Computed values

NiSi2Ti in #59 was studied in PBEsol, where its density of states within about 0.2 eV of the Fermi level equals 0.341 states/eV per atom. Within r2SCAN, a neutral Ru_Cu center in Al4CuRu in #97 (calculated in a cell of 24 atoms) is found to have a mean outward shift of the defect site's first shell of neighbours of 0.004 Å and a largest shift of a host atom of 0.090 Å. A neutral Na_Pt center in Na2O2Pt in #71 (referenced to the elemental phases, 35 atoms per supercell, biaxial ε∥ = -1.2% in (001)) was studied in MACE-MPA-0 (machine-learned potential), where its defect formation energy equals -1.10 eV. CdZnBr4 in P-1 was studied in PBE+D3(BJ), where its volume equals 27.1 Å³/atom. An atomically thin sheet of MoSeTe in #160 (number of layers: 2) was studied in PBE+D3(BJ), where its computed band gap equals 0.76 eV. Hf4PtS8Se2 in #8 was studied in PBE+D3(BJ) (remark: doubtful), where its hole mass (harmonic mean over directions) equals 0.377 m_e. The (100) surface of NiP3Si2 in #44 (10.5 Å thick film) was studied in PBEsol, where its mean distance to the nearest neighbour equals 2.217 Å, its distance between the film's outermost nuclei equals 10.23 Å and its shortest distance between two atoms equals 2.151 Å. Within PBEsol, Cu substituting for Pt (next to 4 Ni, 4 Pd and 4 Pt) in PdCoPt3Ni3 in P-4m2 (16.7% Cu) is found to have a lattice constant a of 3.684 Å, a lattice constant c of 7.411 Å, a mean distance from the doped site to its 12 nearest neighbours of 2.664 Å and a change in volume per atom of -1.796 %. Within PW91, the (100) surface of β-gallia in #12 (18.2 Å thick film) (remark: doubtful: it includes the strain energy of another functional's geometry) is found to have a surface energy of 0.56 J/m2. An atomically thin sheet of SSeSi in #156 (1L) was studied in PBE+D3(BJ), where its computed band gap equals 0.63 eV. A (100)-oriented slab of CdHf4Pt (~12 Å slab cut parallel to {001} of the tetragonal parent structure, with Nb occupying the outermost Hf sites) was studied in PBE, where its mean distance to the nearest neighbour equals 2.777 Å, its height between the outermost atoms equals 9.246 Å and its distance from a replaced site to the nearest atom of the rest of the film equals 2.643 Å. Within PBE, RuO2 (ruthenium oxide) in #136 is found to have a density of states within about 0.4 eV of the Fermi level of 0.675 states/eV per atom. The (110) surface of RbKCl2 in P4/mmm (19.7 Å film) was studied in HSE06@PBE, where its electron affinity equals 1.07 eV. The (11-20) surface of CdHg2S3 in P3m1 (4.2 Å film) was studied in PBE, where its ionization energy equals 5.60 eV. Within PBEsol, a neutral Va_Cd center (site 6 of 6) in Cd3SeTe2 in #6 (calculated in a cell of 24 atoms) is found to have a mean outward shift of the defect site's first shell of neighbours of -0.188 Å and a largest shift of a host atom of 0.294 Å. HfZrO4 in Pmmn was studied in HSE06@PBE, where its computed band gap equals 6.21 eV. Within PET-OMat-S (machine-learned potential), CMoTi in #156 is found to have a lowest optical phonon at the zone centre (negative if imaginary) of 194.0 cm⁻¹. In experiments on InAs (F-43m), the ionisation energy is 5.3 eV (photoemission threshold). The (11-20) surface of wurtzite indium(III) arsenide in #186 (6.5 Å thick film) was studied in LDA, where its ionization energy equals 5.39 eV. Within r2SCAN, the (100) surface of As2Ga3N in #44 (3.8 Å thick film) (remark: doubtful: it includes the strain energy of another functional's geometry) is found to have a surface energy of 0.49 J/m2. In the lab, Ag3AsS3 (R3c) shows an optical gap of 2.01 eV (with the transitions taken as indirect, at an unstated temperature, from a Tauc plot). Within TPSS, Ag3AsS3 (silver orthothioarsenite) in #161 is found to have a computed widest gap near the Fermi level of 0.925 eV and a computed gap between filled and empty levels of 0.925 eV. A neutral Va_In center in ordered Mn3In0.5Ga0.5C in #225 (vs. pure elements, 40 atoms/cell) was studied in SevenNet-0 (machine-learned potential), where its defect formation energy equals 1.91 eV. ordered CdSe0.5Te0.5 in #31 was studied in LDA (remark: doubtful: it includes the strain energy of another functional's geometry), where its energy of formation equals -0.41 eV/atom. Within PBEsol, the (11-20) surface of Si2GeSn in R3m (8.2 Å film, hydrogen-capped) is found to have a computed smallest direct gap of 1.046 eV. Within PBEsol, the (110) surface of potarite (HgPd) (12.7 Å thick film) is found to have a density of states within about 0.2 eV of the Fermi level of 0.287 states/eV per atom.